Computed values

We ran PBE on a (110) film of InP (about 13 Å thick) and found that its ionization potential is 5.18 eV.
When the (112̄0) surface of RbScO₂ (P6₃/mmc, no. 194) (4.9-Å-thick slab) is calculated with r²SCAN, the ionization potential is 3.15 eV.
When the (100) surface of Pb4Se3Te (C2/m) (21.4 Å film) is calculated with PBEsol, the ionization potential is 5.13 eV.
When the (010) surface of MgSiP₂ (Pna2₁, no. 33) (8.1-Å-thick slab) is calculated with LDA, the ionization potential is 5.59 eV.
We ran PBEsol on the (11-20) surface of MgZn3O4 (R3m) (4.8 Å film) and found that its ionization potential is 5.72 eV.
We ran PBE0@PBE on the (101) surface of cooperite (PtS) (15.3-Å-thick slab) and found that its ionization potential is 6.75 eV.
We ran PBE+D3(BJ) on the (100) surface of NaBiS₂ (Fdd2, no. 43) (9.9-Å-thick slab) (remark: doubtful) and found that its ionization potential is 4.79 eV.
When the (11-20) surface of Al2PAs (P3m1) (9.8 Å film) is calculated with PBEsol, the ionization potential is 5.60 eV.
We ran HSE06@PBE on the (010) surface of monoclinic NaOH (P21/m) (8.4 Å film) and found that its ionization potential is 5.64 eV.
We ran PBE+D3(BJ) on a 2D sheet of BiAlS₃ (P3m1, no. 156) (1L) (remark: doubtful) and found that its ionization potential is 5.10 eV.
When a sheet of W2MoS3Se3 (Cm) (1 layer) is calculated with LDA (remark: doubtful), the ionization potential is 5.95 eV.
When the (100) surface of IrSbTe (Pca2₁, no. 29) (6.4-Å-thick slab) is calculated with HSE06@PBE, the ionization potential is 5.15 eV.
When a (110) slab of CuZnO₂ (film thickness ca. 8 Å, Miller indices {110} in the underlying tetragonal lattice, Pb substitution at the outermost Cu positions) is calculated with optB88-vdW (remark: doubtful: the run may have ended in a false, metastable or unconverged electronic or spin state), the ionization potential is 4.41 eV.
When a (101̄0) slab of AlN (roughly 8 Å in thickness, outermost Al sites occupied by In) is calculated with r²SCAN, the ionization potential is 4.85 eV.
When the (010) surface of Pb₃Se₂Te (P2₁/m, no. 11) (6.6-Å-thick slab) is calculated with PBE, the ionization potential is 4.41 eV.
When the (112̄0) surface of LiInTe₂ (P3m1, no. 156) (9.0-Å-thick slab) is calculated with PBEsol, the ionization potential is 5.55 eV.
When a 2D sheet of BN (P6̄m2, no. 187) (1L) is calculated with WC, the ionization potential is 5.89 eV.
When the (100) surface of InAgTe₂ (P4̄2₁m, no. 113) (7.3-Å-thick slab) is calculated with r²SCAN+D3(BJ), the ionization potential is 5.34 eV.
We ran PBE on the (112̄0) surface of GaAl₄P₅ (R3m, no. 160) (3.9-Å-thick slab) and found that its ionization potential is 5.95 eV.
We ran PBE on the (112̄0) surface of AgCuCl₂ (P3m1, no. 156) (5.9-Å-thick slab) and found that its ionization potential is 5.58 eV.
When a sheet of ZrV2O6H2 (P-3m1) (2 layers) is calculated with PBE+D3(BJ), the ionization potential is 7.83 eV.
We ran PBE on a 2D sheet of alpha-GeSe (Pnma, no. 62) (3-layer-thick film) and found that its ionization potential is 4.50 eV. In the lab, GeSe (orthorhombic layered, Pnma) shows an ionisation energy of 5.48 eV (XPS).
We ran PBE on the (010) surface of In₄GaSb₅ (Cm, no. 8) (7.0-Å-thick slab) and found that its ionization potential is 4.60 eV.
When a 2D sheet of BAs (P6₃/mmc, no. 194) (1L) is calculated with HSE03, the ionization potential is 5.13 eV.